DFT results

[rev-vdW-DF2] MoReTe4 [P-6m2]: formation energy = -0.01 eV per atom
[DFT-PBEsol] B2 NiMn: magnetic moment = 2.15 μB per atom
[DFT-PBEsol] PbZnSnSe4 [I-4, No. 82], uniaxially strained by +1% along [001]: volume = 30.5 Å³ per atom
[DFT-PBE] Fe2Co3Ni3 [P4mm, No. 99]: magnetic moment = 1.50 μB per atom
[PW91] ordered Zn0.5Cd0.5Te [P4/mmm, No. 123]: density of states within about 0.2 eV of the Fermi level = 0.494 states/eV per atom, mean Fermi velocity = 5.062 10⁵ m/s
[DFT (r2SCAN)] kesterite-type CZTS: volume = 19.8 Å³ per atom; vs experimental value: volume = 20.02 Å³/atom (293 K, diffraction)
[DFT (r2SCAN)] PtMoTe4 [P-6m2, No. 187], +2% (0001) biaxial strain: density of states within about 0.2 eV of the Fermi level = 0.502 states/eV per atom
[DFT-PBEsol] Au3AsS3 [R3c, No. 161]: volume = 20.6 Å³ per atom
[DFT (r2SCAN)] titanium monotelluride [F-43m, No. 216]: magnetic moment = 1.00 μB per atom
[DFT (r2SCAN)] defect chalcopyrite mercury gallium selenide: volume = 26.2 Å³ per atom
[DFT-PBEsol] CoNi3Ge2Si2 [Pm, No. 6], +1.5% (001) biaxial strain: volume = 12.5 Å³ per atom
[DFT-PBE] ordered Ga0.5Al0.5Sb [Cm, No. 8], uniaxially strained by +3% along [010]: energy relative to the unstrained cell = 5.845 meV/atom, uniaxial stress, positive in tension = 2.129 GPa